First-principles data

At the PBE+D3 level, tetragonal SiS2 shows a volume of 22.1 Å³ per atom. When it is measured, the volume is 21.34 Å³/atom (diffraction).
At the DFT-PBE level, In3AlAs4 [Pmm2] shows a volume of 27.8 Å³ per atom.